When ordered In0.5Ga0.5P (#65) (1/1 SL) is calculated with GGA-PBEsol (remark: doubtful), the mean electron effective mass is 0.10 m_e. As measured, In0.5Ga0.5P (alloy, F-43m) has an electron mass of 0.092 m_e (film, optically detected cyclotron resonance).